Computed values

compound	symmetry	system	method	remark	result	lab value
monoclinic URbO3Cl	P2_1/m, monoclinic	+1% [100] uniaxial strain	PBEsol	-	atomic volume 20.9 Å3/atom	unstrained URbO3Cl (P21/m): volume = 20.88 Å³/atom (296 K, diffraction)
orthorhombic BiAg3O6	Cmmm, orthorhombic	-	SevenNet-l3i5 (machine-learned potential)	-	heat of formation -0.26 eV per atom	-
trigonal Mg4Cd2S5Se	P3m1, trigonal	-	PBEsol	-	direction-averaged hole mass mh (harmonic mean) 0.439 m_e	-
monoclinic Al4N3As	Cm, monoclinic	-	MS-B86bl	-	average DOS within approximately ±0.2 eV of the Fermi level 0.049 states/eV per atom	-
trigonal Pt2V2Se5Te3	P3m1, trigonal	same cell size and shape as Ta2Pt2Se5Te3	rVV10	-	bulk modulus B0 30 GPa	-
monoclinic BiAgTe	C2/c, monoclinic	-	r2SCAN	-	bulk modulus B0 24 GPa	-
hexagonal Zr5HfN6	P-62m, hexagonal	-	TM	-	atomic volume 13.1 Å3/atom	-
tetragonal Rh4MnNb5	P4/mmm, tetragonal	-	BEEF-vdW	doubtful: it includes the strain energy of another functional's geometry	heat of formation -0.32 eV per atom	-